DFT results

compound & symmetry & case & functional & remark & result & experimental value \\
\hline
3R-WS$_{2}$ & R3m & +1.5% uniaxial strain along [1-100] & GFN1-xTB (tight binding) & doubtful: it relaxed to a cell whose proportions differ from the given one's by over 8% & atomic volume 17.1 A^3/atom & unstrained WS2 (R3m): volume 17.74 Å³/atom (diffraction) \\
monoclinic titanium tantalum oxide TiTaO$_{4}$ & P2/c & - & r²SCAN & - & enthalpy of formation -3.14 eV/atom & - \\
Pb2Cr3As2O2 & I-4m2 & - & r²SCAN & - & total magnetic moment per atom 0.36 Bohr magnetons per atom & - \\
tetragonal rubidium rhodium oxide Rb$_{3}$RhO$_{4}$ & I4/mmm & -3% uniaxial strain along [100] & PBEsol+DMFT & - & max. instantaneous d moment 1.474 μ_B & - \\
tetragonal tin lead oxide Sn$_{3}$Pb$_{5}$O$_{8}$ & I4mm & - & SevenNet-l3i5 (machine-learned potential) & - & enthalpy of formation -1.20 eV/atom & - \\
tetragonal scandium rhenium platinum silicide Sc$_{2}$RePt$_{3}$Si$_{4}$ & P$\bar{4}$m2 & - & HSE12 & - & atomic volume 16.2 A^3/atom & - \\
monoclinic CuAsSe$_{4}$ & C2/m & - & r²SCAN+D3(BJ) & - & mean density of states in a window of roughly ±0.2 eV centred on E$_{F}$ 0.506 states/eV per atom & - \\
triclinic cadmium gold fluoride CdAuF$_{5}$ & P$\bar{1}$ & -1.5% biaxial strain in the (001) plane & HSE & - & m$_{e}$* 1.91 m₀ & - \\
B2Fe3U & #191 & (0001) in-plane biaxial strain of +4.5% & SCAN+rVV10 & - & mean density of states in a window of roughly ±0.2 eV centred on E$_{F}$ 0.864 states/eV per atom; strain energy per atom 70.66 meV atom⁻¹; mean in-plane stress (negative in compression) 23.07 GPa & - \\
trigonal Ga$_{3}$AlSe$_{2}$S$_{2}$ & P3m1 & - & r²SCAN & doubtful: it includes the strain energy of another functional's geometry & enthalpy of formation -0.80 eV/atom & - \\
Tl4MnSnF12 & R-3m & -1% biaxial strain in the (0001) plane & r²SCAN & - & directionally averaged hole effective mass (harmonic mean) 2.126 m₀; maximum site-projected spin moment 2.765 μ_B; strain energy per atom 0.577 meV atom⁻¹; mean in-plane stress (negative in compression) -0.321 GPa & - \\
hexagonal Ni$_{3}$AuSn$_{2}$ intermetallic & P6/mmm & P6/mmm order with 67% unlike pairs & r²SCAN & - & a-axis lattice constant 5.233 angstrom; cell length c 4.216 angstrom; density ρ 10.14 g/cm³; average nearest-neighbor distance ⟨d$_{NN}$⟩ 2.597 angstrom & - \\
trigonal InAl$_{5}$P$_{3}$Sb$_{3}$ & P3m1 & -1.6% biaxial strain in the (0001) plane & HSE & doubtful & calculated band gap 0.21 eV & - \\
CdCN2 & R-3m & -0.8% biaxial strain in the (0001) plane & GGA-PBEsol & doubtful & directionally averaged hole effective mass (harmonic mean) 0.812 m₀ & - \\
tetragonal francium rubidium vanadium telluride FrRb$_{2}$VTe$_{4}$ & I$\bar{4}$2m & - & HSE & - & calculated band gap 1.57 eV & - \\
tetragonal BeIn$_{2}$SiN$_{4}$ & I$\bar{4}$2m & - & GGA-PBEsol & - & directionally averaged hole effective mass (harmonic mean) 0.387 m₀; modulus of rigidity (Hill average) 84.80 GPa; Hill Young's modulus E$_{H}$ 217.9 GPa; stiffness matrix element C11 237.6 GPa; stiffness matrix element C12 123.0 GPa & - \\
Mg2RhCuO6 & R3 & +3% uniaxial strain along [11-20] & GGA-PBEsol & - & atomic volume 10.0 A^3/atom & - \\
orthorhombic In$_{4}$GeO$_{4}$ & Cmc2$_{1}$ & - & SevenNet-l3i5 (machine-learned potential) & - & atomic volume 23.1 A^3/atom & - \\
monoclinic sodium tantalum fluoride Na$_{3}$TaF$_{8}$ & C2/c & at 8 GPa & HSE03 & - & calculated min. direct gap 6.979 eV & - \\
orthorhombic SbPOCl$_{8}$ & Pnma & at 1 GPa & N12-SX & - & calculated band gap 3.33 eV & - \\
YZr2Co3 & P4/mmm & - & MACE-MPA-0 (machine-learned potential) & - & enthalpy of formation -0.25 eV/atom & - \\
rhombohedral cadmium zinc sulfide Cd$_{4}$ZnS$_{5}$ & R3m & - & Stillinger-Weber (force field) & - & stiffness matrix element C44 36.77 GPa; Poisson's ratio (Voigt–Reuss–Hill average) 0.251; longitudinal sound velocity v$_{l}$ (polycrystalline) 5.102 km/s; S-wave velocity of the polycrystalline material 2.942 km/s; Debye characteristic temperature from elastic data 338.6 K & - \\
Fe4Co3PtB4 & Amm2 & - & r²SCAN & - & enthalpy of formation -0.19 eV/atom & - \\
orthorhombic SrMg$_{2}$Pt intermetallic & Cmcm & - & LDA & - & atomic volume 23.3 A^3/atom & - \\